Calculated properties

At the PBEsol level, Mn3Fe2Pt3Ni4 (Pm) (remark: not the ground state) shows a net moment of 1.31 μB per atom. At the PBE level, AlCu(110) surface (P4/mmm) (t_film = 11.8 Å) shows a computed band gap of 0.00 eV. Experimentally, bulk AlCu (C2/m) has a band gap of 0 eV (metallic, no gap). At the PBE level, the (001) surface of TaNb2C3 (I4/mmm) (20.2 Å film) shows a computed band gap of 0.00 eV. According to PBEsol, NaGaTe2(101) surface (I4/mcm) (t_film = 10.4 Å) has an ionization potential of 4.95 eV. According to SevenNet-l3i5 (machine-learned potential), In2GeSiO7 (Cm) has a bulk modulus of 132 GPa. According to PBEsol, Cd2ZnHgSSe3 (Pm) has a transverse speed of sound in a polycrystal of 1.687 km/s and an elastic Debye temperature of 191.0 K. At the PBEsol level, SnGe(0001) surface (R-3m) (7.2-Å-thick slab passivated with hydrogen) shows an electron affinity of 4.61 eV. According to LDA, LiMg2(10-10) surface (R32) (t_film = 6.3 Å) has a density of states within about 0.2 eV of the Fermi level of 0.498 states/eV per atom. At the SevenNet-0 (machine-learned potential) level, CoCu (P2/m) (remark: without LO-TO splitting) shows a top optical phonon of 250 cm⁻¹. According to PBE, bismuth oxyselenide(101) surface (I4/mmm) (t_film = 7.4 Å) has an ionization potential of 4.48 eV. When Bi2O2Se (I4/mmm) is measured, the ionisation energy is 5.1 eV (n-type, valence band level). According to PBE, hexagonal trilithium antimonide(0001) surface (P6_3/mmc) (t_film = 16.7 Å) has a computed smallest direct gap of 1.548 eV. When Li3Sb (Fm-3m) is measured, the smallest direct gap is 3.1 eV (film, optical). At the r2SCAN level, CuPt-type InGaAs2 shows a lattice constant a of 4.164 Å and a lattice constant c of 20.47 Å. According to PBEsol, Sn3GeO8 (P2/m) has a lattice constant a of 4.674 Å, a lattice constant b of 3.146 Å, a lattice constant c of 9.387 Å, a density of 6.699 g/cm³, a mean distance to the nearest neighbour of 1.992 Å and a β of the conventional cell of 90.63 °. According to LDA, cadmium substituting for aluminum (CdAl) (site 1 of 2) in Ni3Ag3Al2 (Pmm2) (25% Cd-doped) has a density of states within about 0.4 eV of the Fermi level of 0.610 states/eV per atom. According to PBEsol, CuAu-ordered copper indium selenide has a volume of 24.1 Å³ per atom. Measurements on CuInSe2 (I-42d) find a volume of 24.24 Å³/atom (diffraction). At the HSEsol level, 4H-zinc(II) sulfide(10-10) surface (P6_3mc) (t_film = 16.7 Å) shows a computed smallest direct gap of 2.849 eV. When bulk ZnS (4H, P63mc) is measured, the band gap is 3.85 eV. At the PBEsol level, double perovskite Sr2AlTaO6 (Fm-3m) shows a lattice constant a of 7.778 Å. Experiment gives it a = 7.795 Å (polycrystal). At the PET-OMAD-S+D3(BJ) (machine-learned potential) level, beta-germanium(IV) nitride(0001) surface (P6_3/m) (t_film = 4.6 Å) shows a surface energy of 2.45 J/m². According to RPBE, bismuth substituting for tellurium (BiTe) (site 1 of 3) in Ge4STe3 (Pm) (8.33% Bi-doped) has a computed widest gap near the Fermi level of 0.336 eV and a computed gap between filled and empty levels of 0.000 eV. At the r2SCAN level, D023-ZrGa3(100) surface (I4/mmm) (t_film = 4.0 Å) (remark: doubtful) shows a density of states within about 0.2 eV of the Fermi level of 0.462 states/eV per atom. According to LAK, Mg3SSe2(10-10) surface (P-3m1) (t_film = 13.1 Å) has an electron affinity of 3.55 eV. According to rev-vdW-DF2, alpha-germanium monoselenide has a computed band gap of 0.65 eV. In experiments on it, the band gap is 1.2 eV (optical). According to PBEsol, elemental silver(0001) surface (R-3m) (t_film = 21.3 Å) has a density of states within about 0.2 eV of the Fermi level of 0.294 states/eV per atom. At the rigid-ion Morse (force field) level, Mg4SnSiO8 (F-43m) shows a shear modulus (Hill average) of 57.56 GPa, a Young's modulus (Hill average) of 153.0 GPa, a highest zone-centre vibration of the computed cell of 894.0 cm⁻¹ and an energy of mixing from Mg2SiO4 and Mg2SnO4 in the Fd-3m structure of 29.05 meV/atom.